Computed values

Within DFT (PBEsol), VCoSi [F-43m] is found to have a theoretical band gap of 0.54 eV.
The (100) facet of MgCdHg<sub>3</sub>S<sub>5</sub> [Imm2] (t<sub>film</sub> = 8.3 Å) was studied in PBE0, where its theoretical band gap equals 2.70 eV.
Within HSE06@PBE, the (0001) surface of alpha-quartz SiO2 [P3221] (7.3 Å film) is found to have a theoretical band gap of 5.52 eV. As measured, bulk SiO2 (quartz, P3121) has a band gap of 9.0 eV (approximate).
Within DFT (PBEsol), ScIn<sub>2</sub>AlN<sub>4</sub> [Pmm2] is found to have a theoretical band gap of 0.75 eV.
Within HSE03, trirutile MgBi<sub>2</sub>O<sub>6</sub> is found to have a theoretical band gap of 0.82 eV. As measured, MgBi2O6 (P42/mnm) has a band gap of 1.66 eV (trirutile, powder, UV-Vis diffuse reflectance).
The (010) facet of Ge<sub>5</sub>Si [Imm2] (18.2 Å layer with hydrogen surface passivation) was studied in HSE06@PBE, where its theoretical band gap equals 1.03 eV.
The (010) surface of Si2N2O [Cmc21] (5.5 Å film) was studied in HSE06 hybrid DFT, where its theoretical band gap equals 3.99 eV.
Within HSE06@PBE, TlGaTe<sub>2</sub> [I4/mcm] is found to have a theoretical band gap of 0.51 eV. Experiment gives it a band gap of 1.2 eV (indirect).
A (111)-oriented slab of Rh (thickness ~11 Å, Ir replacing the outermost Rh atoms) was studied in WC, where its theoretical band gap equals 0.00 eV.
Within HSE06 hybrid DFT, the (001) facet of anatase HfO<sub>2</sub> [I4<sub>1</sub>/amd] (t<sub>film</sub> = 5.3 Å) is found to have a theoretical band gap of 5.11 eV. When bulk HfO2 (phase not stated) is measured, the band gap is 5.8 eV (approximate).
YTeCl [P6<sub>3</sub>mc] was studied in r2SCAN meta-GGA, where its theoretical band gap equals 1.98 eV.
An ultrathin sheet of InGaSSe [R3m] (3 ML) was studied in rev-vdW-DF2, where its theoretical band gap equals 0.86 eV.
Within DFT-LDA, beta-Si<sub>3</sub>N<sub>4</sub> [P6<sub>3</sub>/m] is found to have a theoretical band gap of 3.99 eV. As measured, Si3N4 (amorphous) has a band gap of 5.0 eV (approximate value).
Li<sub>4</sub>AgCuSb<sub>2</sub> [R3m] was studied in PBE0+D3(BJ)-ATM, where its theoretical band gap equals 1.49 eV.
The (110) facet of AlN [F-43m] (t<sub>film</sub> = 18.6 Å) was studied in HSE06 hybrid DFT, where its theoretical band gap equals 4.05 eV. In the lab, bulk AlN (zincblende, F-43m) shows a band gap of 5.4 eV (0 K).
An ultrathin sheet of Ge<sub>4</sub>Se<sub>3</sub>S was studied in WC, where its theoretical band gap equals 0.94 eV.